DFT results

Within BEEF-vdW, KOH (potassium hydroxide) (space group P2_1/c) is found to have an atomic volume of 16 A^3/atom. As measured, it has a volume of 14.04 Å³/atom (diffraction). Within revPBE, β-silicon carbide is found to have a speed of sound for longitudinal waves of 12.0 km s⁻¹, a shear sound velocity of 7.65 km s⁻¹ and a characteristic Debye temperature Θ of 1129 K. Experimentally, SiC (F-43m) has a longitudinal speed of sound of 11.2 km/s (cubic) and a Debye temperature of 1200 K (3C, quoted as acoustic-phonon Debye temperature, approximate). Experimentally, SiC (phase not stated) has a transverse speed of sound of 7600 m/s (ceramic, 1.8% porosity).